1. CrAu$_2$Pd (space group P4/mmm, no. 123): PBEsol elastic constant C12 138.6 GPa, elastic constant C13 151.2 GPa, elastic constant C33 212.6 GPa, elastic constant C44 84.78 GPa, largest spin moment on one atom 3.588 μB, Poisson's ratio (Hill average) 0.356
2. SrIr$_2$In$_2$ (space group I4/mmm, no. 139): BEEF-vdW density of states within about 0.2 eV of the Fermi level 0.481 states/eV per atom, shear modulus (Hill average) 28.28 GPa, Young's modulus (Hill average) 76.63 GPa, elastic constant C11 124.4 GPa, elastic constant C12 51.48 GPa, elastic constant C13 77.24 GPa
3. Li$_3$ScAs$_2$ (space group P$\bar{3}$m1, no. 164), on the lattice of Li3YAs2: HSE06 calculated smallest direct gap 1.468 eV
4. NaLiBaSnO$_4$ (space group I$\bar{4}$, no. 82): HSE06 calculated band gap 4.31 eV
5. CrB (space group Cmcm), +2.25% shear strain between [001] and [010]: r2SCAN density of states within about 0.2 eV of the Fermi level 0.605 states/eV per atom, mean Fermi velocity 3.606 10⁵ m/s, energy relative to the unstrained cell 3.066 meV/atom, shear stress 5.364 GPa
6. ordered HgS$_{0.25}$Se$_{0.75}$ (space group R$\bar{3}$m, no. 166): r2SCAN formation energy -0.10 eV per atom
7. La$_2$Pd$_2$PBiO$_2$ (space group P4mm, no. 99): PET-OMAD-S (machine-learned potential) (remark: doubtful: it relaxed to a cell whose proportions differ from the given one's by over 8%) lowest optical phonon at the zone centre (negative if imaginary) -59.39 cm⁻¹
8. elpasolite-type Cs$_2$NaAlF$_6$, +2% biaxial strain in the (001) plane: HSE06 volume 16.5 Å³ per atom [experiment: unstrained Cs2NaAlF6 (R-3m): volume = 16.42 Å³/atom (diffraction)]
9. FeAu3 (space group I4/mmm): SevenNet-l3i5 (machine-learned potential) lowest optical phonon at the zone centre (negative if imaginary) 74.89 cm⁻¹
10. Pd2CuAl (space group I4/mmm): PET-OMat-S (machine-learned potential) elastic constant C44 82.99 GPa, Poisson's ratio (Hill average) 0.342, longitudinal speed of sound in a polycrystal 5.063 km/s, transverse speed of sound in a polycrystal 2.479 km/s, elastic Debye temperature 344.6 K
11. Hf2MnRh (space group P4/mmm): r2SCAN density of states within about 0.2 eV of the Fermi level 0.257 states/eV per atom, mean Fermi velocity 4.405 10⁵ m/s
12. Zr$_3$Pt (space group Pm$\bar{3}$n, no. 223), on the lattice of Ti3Pt: MS2 calculated band gap 0.00 eV
13. niobium digermanide (space group I4/mmm, no. 139): PBEsol elastic constant C13 78.57 GPa, elastic constant C33 336.0 GPa, elastic constant C44 157.1 GPa, Poisson's ratio (Hill average) 0.184, longitudinal speed of sound in a polycrystal 6.234 km/s, transverse speed of sound in a polycrystal 3.880 km/s
14. K$_2$SnBr$_4$ (space group C2/m, no. 12): PET-MAD-S 1.6 (machine-learned potential) bulk modulus 14 GPa
15. Zr2Sn (space group I4/mmm): PBEsol density of states within about 0.2 eV of the Fermi level 0.803 states/eV per atom, mean Fermi velocity 2.874 10⁵ m/s, shear modulus (Hill average) 46.74 GPa, Young's modulus (Hill average) 123.0 GPa, elastic constant C11 149.6 GPa, elastic constant C12 117.0 GPa
16. TaAg$_2$Cu$_3$ (space group P4mm, no. 99), at 16 GPa: HSE06 lowest optical phonon at the zone centre (negative if imaginary) 86.53 cm⁻¹
17. Rb$_4$NbO$_4$ (space group C2/m, no. 12): LDA density of states within about 0.2 eV of the Fermi level 0.554 states/eV per atom
18. CsAlSi (space group P63/mmc): PBEsol lowest optical phonon at the zone centre (negative if imaginary) 37.61 cm⁻¹
19. MgCaZn3Te5 (space group Imm2): PBEsol lowest optical phonon at the zone centre (negative if imaginary) 13.18 cm⁻¹, mean electronic relative permittivity 7.233, long-wavelength refractive index (mean over directions) 2.689
20. 1T-zirconium ditelluride (space group P$\bar{3}$m1, no. 164), +2% uniaxial strain along [11-20]: BEEF-vdW density of states within about 0.2 eV of the Fermi level 0.283 states/eV per atom, mean Fermi velocity 3.931 10⁵ m/s, energy relative to the unstrained cell 2.069 meV/atom, uniaxial stress, positive in tension 1.114 GPa
21. titanium nitride (space group P6$_3$/mmc, no. 194): PBEsol resistivity at 300 K 18.3 μΩ cm [experiment: TiN (NaCl type, Fm-3m): resistivity = 22 μΩ cm]
22. ordered Sc$_{0.2}$Al$_{0.8}$N (space group I$\bar{4}$m2, no. 119), -0.75% uniaxial strain along [100]: PBEsol calculated smallest direct gap 2.524 eV [experiment: Sc0.2Al0.8N (wurtzite, P63mc): band gap = 5.4 eV (film, optical absorption)]
23. ordered Sr$_{0.5}$Ca$_{0.5}$O (space group P4/mmm, no. 123), on the lattice of CaCdO2: GW (G0W0@r²SCAN) calculated band gap 5.23 eV
24. phosphorus (space group Amm2, no. 38), -2% biaxial strain in the (001) plane: HSE06+D3(BJ) calculated smallest direct gap 1.655 eV [experiment: unstrained P (black phosphorus, Cmce): band gap = 0.3 eV (direct)]